Computed values

HSE06 predicts that Zn<sub>2</sub>SiO<sub>4</sub>-II has a ΔE<sub>f</sub> of -2.15 eV per atom. Experimentally, Zn2SiO4 (R-3) has a formation enthalpy of -1636.7 kJ/mol (298 K).
PBEsol gives Nb<sub>6</sub>Mn<sub>4</sub>AgPd (I4/mmm, No. 139) a mean density of states in a window of roughly ±0.4 eV centred on E<sub>F</sub> of 0.734 states/eV per atom, a polycrystalline shear modulus in the Voigt-Reuss-Hill approximation of 75.34 GPa, a Young's modulus (Voigt–Reuss–Hill average) of 201.4 GPa, a maximum phonon frequency at Γ (simulation cell) of 301.7 1/cm, an enthalpy of mixing ΔH<sub>mix</sub> from the P4/mmm end members Nb<sub>3</sub>Mn<sub>2</sub>Pd and Nb<sub>3</sub>Mn<sub>2</sub>Ag of 4.165 meV/atom and a Poisson's ratio from the Hill-averaged bulk and shear moduli of 0.337.
r2SCAN gives BaPtWO6 (P312) a calculated minimum vertical band gap of 2.140 eV.
M06-SX predicts that HgI (I4/mmm, No. 139) has a calculated energy gap of 2.92 eV. Measurements on HgI (I4/mmm) find a band gap of 2.37 eV (at 300 K, by optical absorption, on a single crystal).